DFT results

SbSeI in #62 / DD-RSH-CAM with spin-orbit coupling / calculated band gap 1.93 eV [observed: band gap = 1.7 eV]
Y₂ZnN₂S in #160 / GW (G₀W₀@r2SCAN) / calculated band gap 1.94 eV
TiOF₂ in #108 / HSE06 / calculated band gap 4.96 eV [observed: TiOF2 (cubic, Pm-3m): band gap = 2.97 eV (powder, UV-Vis diffuse reflectance)]
GeS in #63 / r2SCAN+D4 / calculated band gap 0.07 eV [observed: GeS (orthorhombic layered, Pnma): band gap = 1.69 eV (80 K, optical absorption)]
Re₄Tc in #166 / r2SCAN / calculated band gap 0.00 eV
tetragonal BiOBr in P4/nmm / G0W0 with spin-orbit coupling / calculated band gap 3.16 eV [observed: band gap = 2.87 eV]
CaSnS2 in I41/amd / HSE06 / calculated band gap 0.95 eV
Li₂CaGeO₄ in #121 / HSE06 / calculated band gap 6.18 eV
Na₄Zr₃S₁₄ in #15 / HSE06 / calculated band gap 2.41 eV
MoTcRh₂ in #123 / r2SCAN / calculated band gap 0.00 eV
InAlSeS₂ in #36 / r2SCAN+rVV10 / calculated band gap 2.09 eV
RbK(IO3)2 in R3 / HSE06 / calculated band gap 4.06 eV
Nb₁₂AlGe₂Te in #202 / PBEsol / calculated band gap 0.00 eV
PbF₂ in #190 / HSE06 / calculated band gap 5.23 eV [observed: PbF2 (cubic, Fm-3m): band gap = 5.0 eV]
BiCdO₂I in #63 / HSE06 / calculated band gap 2.42 eV [observed: BiCdO2I (alloy, I4/mmm): band gap = 2.52 eV (nanostructure, optical absorption edge)]
Sc₂GaF₉ in #164 / HSE06 / calculated band gap 9.08 eV